formula & space group & system & observed & functional & calculated smallest direct gap [eV] \\
\hline
α-Si3N4 & - & +2.4% biaxial strain in the (0001) plane & unstrained Si3N4 (P31c): optical gap 5.6 eV (powder, diffuse reflectance edge) & PBE0@PBE & 6.370 \\
monoclinic Ag2GaAlO4 & No. 12 & - & - & mBJ & 2.530 \\